Computed values

Calculations on a marcasite ferrous disulfide(0 1 0) slab (slab thickness = 13.5 Å) with DFT-LDA (remark: doubtful) yield an electron affinity of 5.04 eV. With SevenNet-0 (machine-learned potential), we obtain for a neutral fluorine interstitial defect in TaNbO5 in Pmm2, orthorhombic (vs. pure elements, 28 atoms/cell) a formation energy of -1.39 eV. Calculations on Al3BN4 in P-43m, cubic with MACE-MPA-0 (machine-learned potential) yield an energy of mixing from BN and AlN in the F-43m structure of 225.3 meV/atom. With DFT (PBE), we obtain for GaNbO4 in C2/m (remark: doubtful: it includes the strain energy of another functional's geometry) a formation energy of -2.29 eV per atom. Calculations on FeB-type hafnium monosilicide with DFT (PBE) yield a formation energy of -0.81 eV per atom. In the lab, HfSi (Pnma) shows a formation enthalpy of -34 kcal/mol (298 K, listed as formation energy). Calculations on a 2D sheet of beta-plumbous oxide in Pbcm, orthorhombic (2-layer stack) with PBE+D3(BJ) yield a cleavage energy of 0.41 J/m². With PBE+D3(BJ), we obtain for a neutral Se vacancy (site 1 of 5) in Ti2Pt3Se10 in P-3m1 (45-atom cell) a mean outward shift of the defect site's first shell of neighbours of 0.366 Å and a largest shift of a host atom of 0.389 Å. With GFN1-xTB (tight binding), we obtain for P substituting for Si (site 2 of 4) in CSi7 in P-4m2 (1 in 28) a density of states within about 0.4 eV of the Fermi level of 0.131 states/eV per atom. With vdW-DF-C09, we obtain for the neutral tin vacancy (next to 1 C) in Sn3CGe2 in P3m1, trigonal (vs. pure elements, 24 atoms/cell) (remark: doubtful: it includes the strain energy of another functional's geometry) a formation energy of 1.10 eV. With DFT (PBE), we obtain for Li2Al2SiGe3O12 in P1, triclinic a density of 3.892 g/cm³, a mean distance to the nearest neighbour of 1.765 Å, a lattice constant a of 5.436 Å, a lattice constant b of 6.524 Å, a lattice constant c of 6.582 Å and a mean distance from Ge to its 4 nearest neighbours of 1.769 Å. Calculations on neutral antisite molybdenum on the tungsten sublattice in Mo7W in Im-3m, cubic (supercell size: 32 atoms, chemical potential limit: Mo-rich) with rSCAN (remark: doubtful: it includes the strain energy of another functional's geometry) yield a formation energy of 0.06 eV. Calculations on NbWC2 in P4/mmm, tetragonal with DFT (PBEsol) yield a lattice constant a of 3.109 Å, a lattice constant c of 4.380 Å, a density of 11.80 g/cm³, a mean distance to the nearest neighbour of 2.190 Å and a shortest distance between two atoms of 2.190 Å. Calculations on the (11-20) surface of CaHCl in P63/mmc (5.8 Å film) with DFT (PBE) yield an electron affinity of 1.70 eV. With DFT (PBE), we obtain for an iron monoantimonide(11-20) slab in P6_3/mmc, hexagonal (slab thickness = 4.0 Å) a surface energy of 0.87 J/m². Calculations on Ga5P2N2As in Cm, monoclinic with PET-MAD-S 1.6 (machine-learned potential) yield a longitudinal speed of sound in a polycrystal of 6.040 km/s, a transverse speed of sound in a polycrystal of 3.512 km/s and an elastic Debye temperature of 454.7 K. With SCAN, we obtain for hafnium germanate in Cmmm, orthorhombic a calculated band gap of 1.95 eV. Calculations on the (010) surface of PtNiGe in Pmmn (11.0 Å film) with DFT (PBEsol) yield a work function of 5.01 eV. Calculations on PdPtTe2 in P21/m with DFT (PBEsol) yield a lattice constant a of 6.885 Å, a lattice constant b of 3.970 Å, a lattice constant c of 6.902 Å and a β of the conventional cell of 109.5 °. With DFT (PBEsol), we obtain for a SrPtGe3(1 0 0) slab in I4mm, tetragonal (slab thickness = 6.7 Å) a density of states within about 0.2 eV of the Fermi level of 0.485 states/eV per atom. Calculations on In5P3Sb2 in I-4m2 with PBE+D3 (remark: doubtful: it includes the strain energy of another functional's geometry) yield a formation energy of -0.15 eV per atom. Calculations on zinc telluride in P6_3mc, hexagonal with DFT (PBEsol) yield a volume of 27.9 Å³ per atom. Experiment gives ZnTe (F-43m) a volume of 28.22 Å³/atom (diffraction). Calculations on a Zr2NC(11-20) slab in R-3m, rhombohedral (slab thickness = 8.2 Å) with DFT (PBEsol) yield a surface energy of 3.18 J/m². Calculations on indium mononitride with r²SCAN+D3(BJ) (remark: doubtful: the gap is so narrow that the bands may be crossed or inverted) yield a calculated smallest direct gap of 0.053 eV. When InN (P63mc) is measured, the band gap is 0.68 eV (300 K, direct). Calculations on Pb5S3SeTe in R3m, rhombohedral with PET-OMat-S (machine-learned potential) yield a volume of 29.2 Å³ per atom. With DFT (PBE), we obtain for an In2GaP2Sb(11-20) slab in P3m1, trigonal (slab thickness = 4.3 Å) an ionization energy of 5.24 eV. With r2SCAN meta-GGA, we obtain for a ditantalum pentoxide(0 1 0) slab in Cmmm, orthorhombic (slab thickness = 19.5 Å) an ionization energy of 5.87 eV. Calculations on a chlorine-for-sulfur substitution (site 1 of 4) in Mo3ReS8 in Pmm2, orthorhombic (substitution level 1/16) with PET-OMAD-S (machine-learned potential) (remark: doubtful: it includes the strain energy of another functional's geometry) yield a substitution energy of 0.81 eV. With DFT-LDA, we obtain for a ZrTiSi4(0 1 0) slab in Amm2, orthorhombic (slab thickness = 9.0 Å) (remark: doubtful: it includes the strain energy of another functional's geometry) a surface energy of 2.24 J/m². Calculations on a (0 0 1) slab of niningerite (magnesium monosulfide) (slab thickness = 12.9 Å) with DFT (PBEsol) yield a calculated smallest direct gap of 3.106 eV. With DFT (PBE), we obtain for a Hf2Ta3C5(0 1 0) slab in Immm, orthorhombic (slab thickness = 4.5 Å) (remark: doubtful) a density of states within about 0.2 eV of the Fermi level of 0.237 states/eV per atom. With DFT-LDA, we obtain for a neutral O vacancy (4-fold site) in Ba2CaWO6 in I4/m (30-atom cell) (remark: doubtful) a net spin moment of the cell of 0.153 μB and a largest spin moment on one atom of 0.018 μB. Calculations on neutral interstitial cadmium in hexagonal cadmium(II) telluride (supercell of 36 atoms) with r2SCAN meta-GGA yield a calculated widest gap near the Fermi level of 0.606 eV and a calculated gap between filled and empty levels of 0.393 eV. As measured, CdTe (P63mc) has a band gap of 1.47 eV (film, UV-Vis absorption).